CeIr2Si (I41/amd): theory against experiment

### Volume
| source | value | notes |
|---|---|---|
| DFT (PBE) | 18.49 Å³/atom | calculated |
| r2SCAN meta-GGA | 18.37 Å³/atom | calculated |
| lab | 18.33 Å³/atom | 293 K, diffraction |